{"compound": "rhombohedral InB3N2As2", "space_group": "R3m", "system": "under an applied pressure of 8 GPa", "method": "DFT-PBEsol", "unit-cell edge length a [Å]": 3.202, "unit cell dimension c [Å]": 31.57, "theoretical density [g/cc]": 5.777, "mean nearest-neighbour distance [Å]": 1.748, "minimum distance from As to its nearest neighbors [Å]": 1.980, "distance from As to its farthest first-shell neighbor [Å]": 2.023}
{"compound": "NiAs-type MoN", "space_group": "P63/mmc", "system": "-1.5% uniaxial strain along [1-100]", "experiment": "unstrained MoN (hexagonal): density 9.18 g/cm³ (theoretical density)", "method": "DFT-PBE", "unit-cell edge length a [Å]": 2.829, "unit cell dimension c [Å]": 5.697, "theoretical density [g/cc]": 9.160, "mean nearest-neighbour distance [Å]": 2.170, "minimum distance from N to its nearest neighbors [Å]": 2.170, "distance from N to its farthest first-shell neighbor [Å]": 2.175}
{"compound": "orthorhombic NbW2Mo3", "space_group": "Cmm2", "system": "+3% isotropic strain within the (010) plane", "method": "DFT (r2SCAN)", "unit-cell edge length a [Å]": 3.272, "lattice parameter b [Å]": 4.384, "unit cell dimension c [Å]": 13.91, "theoretical density [g/cc]": 12.45, "mean nearest-neighbour distance [Å]": 2.735, "minimum distance from Mo to its nearest neighbors [Å]": 2.735}
{"compound": "CdZnO2", "space_group": "R3m", "system": "at 4 GPa", "method": "DFT-PBEsol", "unit-cell edge length a [Å]": 3.321, "unit cell dimension c [Å]": 16.93, "theoretical density [g/cc]": 6.463, "mean nearest-neighbour distance [Å]": 1.998, "minimum distance from O to its nearest neighbors [Å]": 1.919, "distance from O to its farthest first-shell neighbor [Å]": 2.167}
{"compound": "layered Li2MnO3", "space_group": "C2/m", "system": "at 6 GPa", "experiment": "Li2MnO3 (C2/m): a = 4.937, b = 8.532, c = 5.03 Å (diffraction, on the paper's own axes); Li2MnO3 (monoclinic, C2/m) at ambient pressure: density 3.9 g/cm³", "method": "DFT (LDA)", "unit-cell edge length a [Å]": 4.771, "lattice parameter b [Å]": 8.253, "unit cell dimension c [Å]": 4.824, "theoretical density [g/cc]": 4.331, "mean nearest-neighbour distance [Å]": 1.899, "minimum distance from Mn to its nearest neighbors [Å]": 1.863}
{"compound": "tetragonal TiCo2Al", "space_group": "P4/mmm", "system": "+1% isotropic strain within the (110) plane", "method": "DFT-PBE", "unit-cell edge length a [Å]": 4.117, "unit cell dimension c [Å]": 2.959, "theoretical density [g/cc]": 6.381, "mean nearest-neighbour distance [Å]": 2.535, "minimum distance from Co to its nearest neighbors [Å]": 2.535, "distance from Co to its farthest first-shell neighbor [Å]": 2.535}
{"compound": "tetragonal ordered Hf0.5Zr0.5N", "space_group": "P4/mmm", "system": "+0.8% isotropic strain within the (001) plane", "method": "DFT-PBEsol", "unit-cell edge length a [Å]": 3.225, "unit cell dimension c [Å]": 4.504, "theoretical density [g/cc]": 10.56, "mean nearest-neighbour distance [Å]": 2.252, "minimum distance from N to its nearest neighbors [Å]": 2.252, "distance from N to its farthest first-shell neighbor [Å]": 2.280}
{"compound": "orthorhombic LuVHg", "space_group": "Fmm2", "system": "-2% isotropic strain within the (010) plane", "method": "DFT-PBEsol", "unit-cell edge length a [Å]": 4.868, "lattice parameter b [Å]": 5.027, "unit cell dimension c [Å]": 9.631, "theoretical density [g/cc]": 12.02, "mean nearest-neighbour distance [Å]": 2.870, "minimum distance from Lu to its nearest neighbors [Å]": 2.917}
{"compound": "marcasite-type nickel diantimonide", "system": "+1.2% isotropic strain within the (001) plane", "experiment": "NiSb2 (Pnnm): a = 5.184, b = 6.318, c = 3.481 Å (diffraction, on the paper's own axes); unstrained NiSb2 (marcasite, Pnnm): density 8.01 g/cm³ (298 K)", "method": "DFT-PBE", "unit-cell edge length a [Å]": 5.284, "lattice parameter b [Å]": 6.446, "unit cell dimension c [Å]": 3.851, "theoretical density [g/cc]": 7.652, "mean nearest-neighbour distance [Å]": 2.580, "minimum distance from Ni to its nearest neighbors [Å]": 2.580}
{"compound": "orthorhombic BiSbN2Cl2", "space_group": "Cmmm", "system": "under an applied pressure of 1.5 GPa", "method": "DFT-PBE", "unit-cell edge length a [Å]": 7.234, "lattice parameter b [Å]": 10.12, "unit cell dimension c [Å]": 3.244, "theoretical density [g/cc]": 6.007, "mean nearest-neighbour distance [Å]": 2.330, "minimum distance from N to its nearest neighbors [Å]": 2.094}
{"compound": "zinc-blende ZnS", "space_group": "F-43m", "experiment": "a = 5.409 Å (sphalerite (zinc blende)), density 4080 kg/m³ (polycrystal, standard CVD)", "method": "DFT-PBEsol", "unit-cell edge length a [Å]": 5.354, "theoretical density [g/cc]": 4.216, "mean nearest-neighbour distance [Å]": 2.319, "minimum distance from Zn to its nearest neighbors [Å]": 2.319, "distance from Zn to its farthest first-shell neighbor [Å]": 2.319}
{"compound": "SnSi7C8", "space_group": "P3m1", "system": "-3% uniaxial strain along [11-20]", "method": "DFT-PBE", "unit-cell edge length a [Å]": 3.149, "unit cell dimension c [Å]": 20.79, "theoretical density [g/cc]": 3.901, "mean nearest-neighbour distance [Å]": 1.899, "minimum distance from Sn to its nearest neighbors [Å]": 2.045, "distance from Sn to its farthest first-shell neighbor [Å]": 2.209}
{"compound": "monoclinic PdPt2Co3O6", "space_group": "C2/m", "system": "under an applied pressure of 16 GPa", "method": "DFT (r2SCAN)", "unit-cell edge length a [Å]": 4.783, "lattice parameter b [Å]": 8.285, "unit cell dimension c [Å]": 6.087, "theoretical density [g/cc]": 10.97, "mean nearest-neighbour distance [Å]": 1.891, "minimum distance from Co to its nearest neighbors [Å]": 1.864}
{"compound": "tetragonal In2S2Te", "space_group": "I4/mmm", "method": "DFT-PBE", "unit-cell edge length a [Å]": 4.904, "unit cell dimension c [Å]": 10.13, "theoretical density [g/cc]": 5.744, "mean nearest-neighbour distance [Å]": 2.855}
{"compound": "Pd3P", "space_group": "Pnma", "system": "-1.6% uniaxial strain along [010]", "experiment": "Pd3P (Pnma): a = 5.971, b = 7.445, c = 5.166 Å (diffraction, on the paper's own axes); unstrained Pd3P (Pnma): density 10.275 g/cm³ (x-ray)", "method": "DFT (r2SCAN)", "unit-cell edge length a [Å]": 6.088, "lattice parameter b [Å]": 7.363, "unit cell dimension c [Å]": 5.222, "theoretical density [g/cc]": 9.937, "mean nearest-neighbour distance [Å]": 2.329, "minimum distance from Pd to its nearest neighbors [Å]": 2.317}
{"compound": "trigonal NbMo3S7Se", "space_group": "P3m1", "system": "-1% isotropic strain within the (0001) plane", "method": "PBE+D3(BJ)", "unit-cell edge length a [Å]": 3.170, "unit cell dimension c [Å]": 24.21, "theoretical density [g/cc]": 5.392, "mean nearest-neighbour distance [Å]": 2.420, "minimum distance from Nb to its nearest neighbors [Å]": 2.437, "distance from Nb to its farthest first-shell neighbor [Å]": 2.439}
{"compound": "monoclinic ordered SnS1.5Se0.5", "space_group": "Cm", "system": "+2.4% isotropic strain within the (100) plane", "method": "PBE+D3(BJ)", "unit-cell edge length a [Å]": 23.94, "lattice parameter b [Å]": 3.801, "unit cell dimension c [Å]": 6.574, "theoretical density [g/cc]": 4.764, "mean nearest-neighbour distance [Å]": 2.630, "minimum distance from Sn to its nearest neighbors [Å]": 2.597}
{"compound": "Mo2S3Te", "space_group": "P3m1", "system": "P3m1 order with 14% unlike pairs", "method": "rev-vdW-DF2", "unit-cell edge length a [Å]": 3.255, "unit cell dimension c [Å]": 12.74, "theoretical density [g/cc]": 5.905, "mean nearest-neighbour distance [Å]": 2.470}
{"compound": "monoclinic GeSi2O6", "space_group": "C2", "system": "+0.8% [001] uniaxial strain", "method": "DFT-PBEsol", "unit-cell edge length a [Å]": 8.634, "lattice parameter b [Å]": 4.916, "unit cell dimension c [Å]": 5.566, "theoretical density [g/cc]": 3.160, "mean nearest-neighbour distance [Å]": 1.650, "minimum distance from Si to its nearest neighbors [Å]": 1.633}
{"compound": "tetragonal Zr3GeO8", "space_group": "I-42m", "system": "+2.4% isotropic strain within the (001) plane", "experiment": "unstrained Zr3GeO8 (I-42m): a = 5.005, c = 10.452 Å (diffraction)", "method": "DFT-PBEsol", "unit-cell edge length a [Å]": 5.123, "unit cell dimension c [Å]": 10.27, "theoretical density [g/cc]": 5.844, "mean nearest-neighbour distance [Å]": 1.968, "minimum distance from O to its nearest neighbors [Å]": 1.800, "distance from O to its farthest first-shell neighbor [Å]": 2.161}
{"compound": "monoclinic Mg2ZnO3", "space_group": "C2/m", "system": "+1.5% isotropic strain within the (001) plane", "method": "DFT-PBE", "unit-cell edge length a [Å]": 13.37, "lattice parameter b [Å]": 3.076, "unit cell dimension c [Å]": 6.005, "theoretical density [g/cc]": 4.480, "mean nearest-neighbour distance [Å]": 2.141, "minimum distance from O to its nearest neighbors [Å]": 2.123}
{"compound": "rhombohedral WTi4C5", "space_group": "R-3m", "system": "+3.6% [0001] uniaxial strain", "method": "DFT-PBE", "unit-cell edge length a [Å]": 3.042, "unit cell dimension c [Å]": 39.08, "theoretical density [g/cc]": 6.923, "mean nearest-neighbour distance [Å]": 2.176, "minimum distance from Ti to its nearest neighbors [Å]": 2.167, "distance from Ti to its farthest first-shell neighbor [Å]": 2.205}
{"compound": "orthorhombic In4Al2N3As3", "space_group": "Pmm2", "system": "-1% isotropic strain within the (001) plane", "method": "DFT-PBEsol", "unit-cell edge length a [Å]": 3.589, "lattice parameter b [Å]": 3.876, "unit cell dimension c [Å]": 16.40, "theoretical density [g/cc]": 5.676, "mean nearest-neighbour distance [Å]": 2.224, "minimum distance from As to its nearest neighbors [Å]": 2.418}
{"compound": "carbon", "system": "2D form", "method": "DFT-PBE", "unit-cell edge length a [Å]": 2.465, "mean nearest-neighbour distance [Å]": 1.423, "geometric thickness (center to center of the outermost atoms) [Å]": 0.000, "minimum distance from C to its nearest neighbors [Å]": 1.423, "distance from C to its farthest first-shell neighbor [Å]": 1.423}
{"compound": "tetragonal SnSrHf2O6", "space_group": "P4/mmm", "system": "under an applied pressure of 3 GPa", "method": "DFT-PBE", "unit-cell edge length a [Å]": 4.113, "unit cell dimension c [Å]": 8.232, "theoretical density [g/cc]": 7.860, "mean nearest-neighbour distance [Å]": 2.225, "mean distance between the tin site and the 12 closest atoms [Å]": 2.929}
{"compound": "monoclinic ordered NiGe0.5Si0.5", "space_group": "P2_1/m", "system": "-2.4% [100] uniaxial strain", "method": "DFT-PBEsol", "unit-cell edge length a [Å]": 5.102, "lattice parameter b [Å]": 3.437, "unit cell dimension c [Å]": 5.659, "theoretical density [g/cc]": 7.301, "mean nearest-neighbour distance [Å]": 2.286, "minimum distance from Ge to its nearest neighbors [Å]": 2.323}
{"compound": "NbMo3N4", "space_group": "P-6m2", "system": "+1% biaxial strain in the (0001) plane", "method": "DFT-PBE", "unit-cell edge length a [Å]": 2.908, "unit cell dimension c [Å]": 22.78, "theoretical density [g/cc]": 8.695, "mean nearest-neighbour distance [Å]": 2.197, "minimum distance from Mo to its nearest neighbors [Å]": 2.190, "distance from Mo to its farthest first-shell neighbor [Å]": 2.197}
{"compound": "orthorhombic La5Ni6Cd11", "space_group": "Cmmm", "method": "DFT-PBE", "unit-cell edge length a [Å]": 14.80, "lattice parameter b [Å]": 14.94, "unit cell dimension c [Å]": 4.368}
{"compound": "orthorhombic DyFeAl", "space_group": "Amm2", "method": "DFT-PBE", "unit-cell edge length a [Å]": 8.701, "lattice parameter b [Å]": 5.394, "unit cell dimension c [Å]": 9.208}
{"compound": "orthorhombic TiTaSiGe", "space_group": "Pmmm", "system": "-3% isotropic strain within the (010) plane", "method": "DFT-PBE", "unit-cell edge length a [Å]": 3.503, "lattice parameter b [Å]": 4.763, "unit cell dimension c [Å]": 7.347, "theoretical density [g/cc]": 8.928, "mean nearest-neighbour distance [Å]": 2.521, "minimum distance from Si to its nearest neighbors [Å]": 2.507}
{"compound": "Mg2SnSiO6", "space_group": "R3", "system": "-1.5% uniaxial strain along [0001]", "method": "DFT-PBEsol", "unit-cell edge length a [Å]": 5.055, "unit cell dimension c [Å]": 13.42, "theoretical density [g/cc]": 4.887, "mean nearest-neighbour distance [Å]": 1.879, "minimum distance from Sn to its nearest neighbors [Å]": 2.021, "distance from Sn to its farthest first-shell neighbor [Å]": 2.128}
{"compound": "hexagonal Sc2TaBiN4", "space_group": "P-6m2", "system": "+1.5% [1-100] uniaxial strain", "method": "DFT-PBE", "unit-cell edge length a [Å]": 3.221, "unit cell dimension c [Å]": 11.20, "theoretical density [g/cc]": 8.929, "mean nearest-neighbour distance [Å]": 2.262, "minimum distance from Ta to its nearest neighbors [Å]": 2.246, "distance from Ta to its farthest first-shell neighbor [Å]": 2.280}